## Al2Co3Si3O12 garnet
r²SCAN+U results
calculated lowest direct bandgap: 3.85 eV

## spinel Cr2ZnO4
AM05 results
C33: 261 GPa
C44: 65.7 GPa
C66: 65.7 GPa

## CuMnO2 (C2/m), on the r2SCAN+U structure
G0W0 from r²SCAN results
calculated lowest direct bandgap: 1.81 eV

## SmScO3 (Pnma)
optB88-vdW results
bulk elastic modulus: 170 GPa

## Cu2La (P6/mmm, no. 191)
r²SCAN results
V/N: 20.6 A^3/atom
observed: volume = 20.76 Å³/atom (diffraction)

## GdCd4O10B3 (Cm, no. 8)
PBE0 results
spin magnetic moment of Gd: 6.86 μ_B

## VNaSi2O6 (C2/c, no. 15)
HSE results
calculated band gap: 3.35 eV

## diamond cubic Sn
r²SCAN results
modulus of elasticity in shear (isotropic): 25.7 GPa
polycrystalline Young's modulus E: 64.4 GPa
effective isotropic Poisson ratio: 0.250
C11: 66.8 GPa
C12: 31.0 GPa
C13: 31.0 GPa
observed: C11 = 69 GPa (inelastic neutron scattering), C12 = 29.3 GPa (semiconducting form); Sn (I41/amd): Young's modulus = 50 GPa, Poisson's ratio = 0.34 (polycrystal, rolled); Sn (body-centred tetragonal, I41/amd): shear modulus = 19 GPa

## elpasolite InAgCs2Cl6, lattice parameters and atomic positions from r2SCAN+rVV10
HSE06 with spin-orbit coupling results
calculated lowest direct bandgap: 2.35 eV

## defect chalcopyrite Ga2ZnSe4 (I-4, no. 82), r2SCAN-optimized structure
G0W0 from r²SCAN results
calculated lowest direct bandgap: 2.93 eV
observed: band gap = 2.2 eV (defect chalcopyrite, 298 K, approximate)

## rock-salt AgBr (Fm-3m, no. 225)
RPBE results
bulk elastic modulus: 28 GPa
observed: bulk modulus = 40.7 GPa (298 K, adiabatic)

## β-AlK3F6
PBE+D3 results
unit-cell edge length a: 13.383 Å
unit cell dimension c: 8.647 Å

## Cr2Ca3Si3O12 garnet
r²SCAN+D4 results
ΔE_f: -3.14 eV/atom
observed: formation enthalpy = -6034.6 kJ/mol (uvarovite, 298 K)

## GaY (Cmcm, no. 63)
BEEF-vdW, with its ensemble's spread results
ΔE_f: -0.65 eV/atom
observed: formation enthalpy = -140 kJ/mol (powder, high-temperature direct synthesis calorimetry)

## rutile RuO2
optB86b-vdW results
magnetic moment: 0.00 μB per atom

## ferroelectric LiNbO3 (R3c)
rVV10 results
bulk elastic modulus: 114 GPa
observed: bulk modulus = 112 GPa